At the PBE0-D3(BJ)/SMD//B3LYP-D4 level, Si–O scission in Si(OH)2F-OH by H3PO4(aq) (3 additional explicit H₂O, etchant at 1 mol L⁻¹, associative reaction path) (remark: this method missed its lab check) shows an effective activation Gibbs energy at 25 °C (maximum rise above the lowest preceding minimum, reactants included) of 42.4 kJ/mol and a decadic logarithm of the Eyring–Polanyi rate per bond in s⁻¹ at 25 °C with etchant at 1 mol dm⁻³ of 5.4. According to LAK on r2SCAN geometries, a Zn atom (neighbours O at 1.90, 1.99, 2.01 and 2.02 Å; nearest metal In at 2.97 Å; 4.32 Å from the defect) at an O vacancy (charge +1; the missing O was bonded to 1 In and 2 Zn; nearest metals In at 1.9 Å, Zn at 2.4 Å, Zn at 2.7 Å, Ga at 3.2 Å and Ga at 3.4 Å) in low-density a-InGaZnO4 (ρ = 4.75 g/cm³) (remark: not checked against measurements; a learned potential made the glass; the isotropic part lacks core polarization; this form is never the stable one in HSE06) has a ⁶⁷Zn isotropic hyperfine parameter A_iso of 21.1 MHz, a principal value of A(⁶⁷Zn) with the smallest magnitude of 20.3 MHz, a ⁶⁷Zn hyperfine principal value (intermediate in magnitude) of 20.6 MHz and a zinc-67 principal hyperfine parameter A of largest magnitude of 22.4 MHz. At the ωB97M-V/SMD//B3LYP-D4 with 12 explicit outer waters level, the ionization equilibrium C6H6O ⇌ H⁺ + C6H5O⁻ (aqueous) (ligand, in any protonation state: phenolate) (remark: the method's mean absolute error on like measurements is 1.1 log units) shows a pKa value at 25 °C of 8.8 and a ΔG° of reaction at 25 °C of 50.3 kJ/mol. According to transition-state theory on r2SCAN+rVV10, the reaction Ru(chd)(CO)3 → Ru(chd)(CO)2* + CO* (Ru(chd)(CO)3 = tricarbonyl(1,3-cyclohexadiene)ruthenium) at a full inhibitor layer of butanethiol (bound by BuSH → C4H9S* + ½ H2; 5.7 per nm²), less one molecule per cell, on bare Ru(0001) (1.57 nm² cell, gas at 10 Pa) (remark: not checked against measurements; from a constrained structure, not a true saddle; other bonds change too; the inhibitors move aside, over an unknown barrier; the top may be a constrained point on the way into the layer; with estimated vibrations) has a log₁₀ of the net reaction rate per surface site (s⁻¹) at 150 °C, side reactions ignored of -13.5, a log₁₀ of the net reaction rate per surface site (s⁻¹) at 250 °C, side reactions ignored of -11.6 and a log₁₀ of the net reaction rate per surface site (s⁻¹) at 350 °C, side reactions ignored of -10.3. According to HSE06, O(F) in cubic calcium fluoride has a r_min(O–Ca), charge state q = -1 of 2.21 Å and an O off-site displacement, q = -1 of 0.00 Å. According to rev-vdW-DF2, the SiH/Rh(211) adsorption system (remark: this method missed its lab check) has a formation energy ΔE_f with respect to gaseous SiH4 and H2 of -2.67 eV. According to rev-vdW-DF2, CO adsorbed on Mo(110) (remark: this method missed its lab check) has an adsorption energy (negative values indicate binding) of -1.97 eV and a reaction energy to form it from the gases CH4, H2O and H2 of 0.78 eV. According to r2SCAN on HSE06 geometries, N(Si) in diamond cubic silicon (charge 0, spin 1/2, about C3v symmetry, nucleus: Si with 3 Si at 2.32 Å, with the most spin) (remark: the isotropic part lacks core polarization) has an isotropic hyperfine constant a(²⁹Si) of -257 MHz and an anisotropic part b of the silicon-29 hyperfine interaction (where A∥ = a + 2b) of -59.5 MHz. According to HSE06 on r2SCAN+rVV10 geometries, tetragonal strontium orthostannate (Sr2SnO4) (space group P42/ncm) has a calculated bandgap energy of 4.65 eV. In the lab, Sr2SnO4 (Cmce) shows an optical gap of 4.6 eV (roughly, at an unstated temperature, by optical absorption). At the r²SCAN level, slip by [001] on (010) in TiO2 (space group P42/mnm) (between atomic planes 0.90 Å apart) (remark: not checked against measurements; the crystal is soft or unstable, so it depends on the cell's height) shows a γ_usf, relaxed parallel as well as perpendicular to the slip plane of 1597 mJ/m² and a fraction of the full slip at which the generalized stacking fault energy peaks, also relaxed laterally of 0.5. According to PBEsol, tetragonal tungsten disilicide (WSi2) (space group I4/mmm) (C11b structure, uniaxial tension along [101], all other stress components relaxed) has a true tensile stress at 1% strain of 5.00 GPa, a true tensile stress at 2.5% strain of 11.8 GPa, a true tensile stress at 5% strain of 21.0 GPa, a true tensile stress at 7.5% strain of 28.1 GPa and a true tensile stress at 10% strain of 33.3 GPa. At the ωB97M-V//PBE0-D3(BJ) level, the gas-phase reaction [InH2(SMe)]2 → 2 InH2(SMe) (remark: not checked against measurements) shows a dissociation enthalpy at 298 K of 159.3 kJ/mol, a Gibbs free energy of reaction at 298 K and 1 bar of 102 kJ/mol, a Gibbs free energy of reaction at 500 K and 1 bar of 63 kJ/mol and a Gibbs free energy of reaction at 700 K and 1 bar of 25 kJ/mol.